DFT results

With r2SCAN+rVV10, we obtain for BiHfSbZr (space group P-6m2) an average Bader volume of Hf of 16.4 Å3, an average Bader volume of Zr of 16.7 Å3, an average Bader volume of Bi of 34.9 Å3 and an average Bader volume of Sb of 32.5 Å3.
Calculations on CeDyN2 (space group R-3m) with r²SCAN yield an E_f of -1.83 eV/atom.
Calculations on InNi₂PdSc₄ (space group R-3m) with r²SCAN yield an unscreened free-carrier plasma energy ħω_p of 4.05 eV, a smallest principal value of unscreened ħω_p of 3.71 eV, an energy of the lowest-lying plasmon of 12.95 eV, a solar absorptance of an opaque sample of 43 %, a visible transmittance T_vis at a film thickness of 10 nm of 35 % and a spectral width of the indefinite-permittivity range of 0.00 eV.
Calculations on Au₃PdSr₂Zn₄ (space group P-4m2) with r²SCAN yield an interband contribution to ε2 at 3 eV of 5.6 and an interband contribution to ε2 at 5 eV of 4.4.
With r²SCAN, we obtain for AmLiSe₂ (space group R-3m) an E_f of -1.68 eV/atom.
Calculations on Al₂AuBaSn (space group I4mm) with r²SCAN yield a computed electronic band gap of 0.00 eV.
Calculations on Ga₂Ru₃Sc (space group P-3m1) with r²SCAN yield a Sc 3d partial density of states at the Fermi level per eV per Sc atom of 0.15, a Ru 4d partial density of states at the Fermi level per eV per Ru atom of 1.11, a Ga 4s partial density of states at the Fermi level per eV per Ga atom of 0.028 and a Ga 4p partial density of states at the Fermi level per eV per Ga atom of 0.22.
Calculations on CaLa₆Sc (space group P4/mmm) with r²SCAN yield a magnetic moment of 0.00 μB per atom.
With r²SCAN, we obtain for Hf2Cd (space group I4/mmm) a C_abs/V of a small sphere in water (400–700 nm) of 13 μm²/μm³ and a C_abs/V of a small sphere in water (700–1350 nm) of 4.6 μm²/μm³.
In the lab, C2H5N3O4S2 (P212121) shows a volume of 10.85 Å³/atom (120 K, diffraction). With r2SCAN+rVV10, we obtain for C₂H₅N₃O₄S₂ (space group P2₁2₁2₁) an atomic volume of 10.5 Å³/atom.
Calculations on HfK₂PbTe₄ (space group P2/m) with r2SCAN+rVV10 shifted to the HSE06 gap yield a computed onset–gap separation (E_onset − E_gap) of 0.40 eV, a photon energy hν at the 10 per micron onset of direct absorption of 2.08 eV, a direct contribution to the absorption coefficient at 589 nm of 12 per μm and a photovoltaic efficiency limit of a 0.5 μm film from direct optical transitions of 19.9 %.
With r²SCAN, we obtain for Rb₂CmNb₂O₇ (space group Cmcm) a curium 6d projected DOS at the Fermi energy per eV per curium atom of 0.020, a curium 5f projected DOS at the Fermi energy per eV per curium atom of 0.077, a Nb 4d partial density of states at the Fermi level per eV per Nb atom of 0.34 and an O 2p partial density of states at the Fermi level per eV per O atom of 0.021.